First-principles data

trigonal Y2LuScO6 in P3m1, ordered P3m1 structure with 30% unlike-atom pairs by SevenNet-l3i5 (machine-learned potential) → cell volume per atom 13.0 Å³/atom
TlIn2P3 in P3m1, +3% uniaxial strain along [1-100] by SevenNet-l3i5 (machine-learned potential) → cell volume per atom 27.4 Å³/atom
rhombohedral titanium monoaluminide (TiAl) in R-3m by DFT (PBE) → cell volume per atom 16.8 Å³/atom
3C-carborundum, (111) biaxial strain, ε = +2% by Tersoff (force field) → cell volume per atom 10.1 Å³/atom [experiment: unstrained SiC (F-43m): volume = 10.35 Å³/atom (diffraction)]